First-principles data

crystal; symmetry; system; functional; remark; result; experimental value
tetragonal ordered MgSe0.5S0.5; P4/mmm, no. 123; 3 + 3 superlattice; DFT-PBEsol; -; volume per atom 19 Å³/atom; -
rhombohedral SrCaBiI; R3m, no. 160; -; PET-OMAD-S (machine-learned potential); without LO-TO splitting; highest optical phonon frequency at Γ 162 cm^-1; -
PbC2N2S2; P-1; -; rVV10; -; heat of formation 0.0 eV per atom; PbC2N2S2 (C2/c): formation enthalpy = 27.5 kcal/mol (298 K)
trigonal AsNO; P3_2, no. 145; -; DFT-PBEsol; -; volume per atom 13 Å³/atom; -
cubic TiPdNiIn; F-43m, no. 216; -; DFT-PBEsol; -; volume per atom 15 Å³/atom; -
tetragonal NbIrAl2; P4/mmm, no. 123; -; PET-OMAD-S (machine-learned potential); -; K0 178 GPa; -
pilsenite (Bi4Te3); -; -; DFT-r2SCAN; without LO-TO splitting; highest optical phonon frequency at Γ 138 cm^-1; Bi4Te3 (R-3m): highest zone-centre phonon = 132.2 cm⁻¹ (film, 50 nm, Raman)
NbMoN2; Pmc21; -; MS1; doubtful: it includes the strain energy of another functional's geometry; heat of formation -0.7 eV per atom; -
cubic Mg3ZrPt4; Im-3m, no. 229; -; PET-OMat-S (machine-learned potential); -; frequency of the lowest Γ-point optical mode (negative values denote imaginary frequencies) 44.76 cm^-1; -
InGaTe; P3m1; -1% uniaxial strain along [0001]; DFT-r2SCAN; without LO-TO splitting; highest optical phonon frequency at Γ 134 cm^-1; -
WC-type zirconium monosulfide; -; -; RPA@r²SCAN; -; heat of formation -1.9 eV per atom; -
hexagonal SrAuAs; P6_3/mmc, no. 194; -; DFT-PBEsol; without LO-TO splitting; highest optical phonon frequency at Γ 169 cm^-1; -
orthorhombic ordered Sc0.25Ga0.25Al0.5N; Cmmm, no. 65; +2% biaxial strain in the (100) plane, other dimensions held; B3PW91; -; calculated band gap 3.8 eV; -
tetragonal Mg2ZnO3; P4/nmm, no. 129; +3% uniaxial strain along [100], other dimensions held; AM05; -; "E_strain 7.694 meV atom⁻¹; σ_uniaxial (tensile > 0) 8.140 GPa"; -
orthorhombic MgGa; Cmmm, no. 65; -; DFT-PBEsol; -; calculated band gap 0.0 eV; -
Cu2In2SeSTe2; C2; -; PET-MAD-S 1.6+D3(BJ) (machine-learned potential); -; volume per atom 26 Å³/atom; -
copper (Cu); -; -; DFT-PBEsol; -; "density of states within about 0.2 eV of the Fermi energy 0.296 states/eV per atom; average Fermi velocity 10.96 10⁵ m/s; arithmetic mean of the Voigt and Reuss shear moduli 58.55 GPa; polycrystalline Young's modulus (Hill) 157.0 GPa; elastic stiffness coefficient c11 204.3 GPa; elastic stiffness coefficient c12 144.6 GPa"; shear modulus = 48.3 GPa (293 K, 99.9% purity), Young's modulus = 117 GPa (hard temper), C11 = 168 GPa (fcc, single crystal, 298 K), C12 = 121 GPa (fcc, single crystal)
orthorhombic Sc2Ni3Rh3B4; Cmmm, no. 65; -; AM05; -; density of states within about 0.4 eV of the Fermi energy 0.426 states/eV per atom; -
tetragonal Lu2PdAg; P4/mmm, no. 123; -; PBEsol+DMFT; -; "maximum PM-phase persistent d-shell moment 0.020 μ_B; largest instantaneous d-electron local moment 0.767 μ_B; mass enhancement m*/m 1.004"; -
monoclinic Ga2AlN2Sb; Cm, no. 8; -; DFT-r2SCAN; -; density of states within about 0.2 eV of the Fermi energy 0.197 states/eV per atom; -
hexagonal TiZnAl; P-6m2, no. 187; on the lattice of TiZnGa; SevenNet-l3i5 (machine-learned potential); without LO-TO splitting; highest optical phonon frequency at Γ 365 cm^-1; -
cubic HfMn4Zn; F-43m, no. 216; -; DFT (LDA); doubtful: it includes the strain energy of another functional's geometry; heat of formation -0.1 eV per atom; -
AgMnAlTe3; Cm; -; DFT-HSE06; not the ground state; frequency of the lowest Γ-point optical mode (negative values denote imaginary frequencies) 35.01 cm^-1; -
rhombohedral Ca4N2HI; R-3m, no. 166; -; DFT-r2SCAN; -; "ρ 3.397 g/cm³; ⟨dNN⟩ 2.585 Å; cell length a 3.698 Å; unit cell dimension c 39.16 Å; avg. NN distance at the I site (6 neighbors) 3.263 Å"; -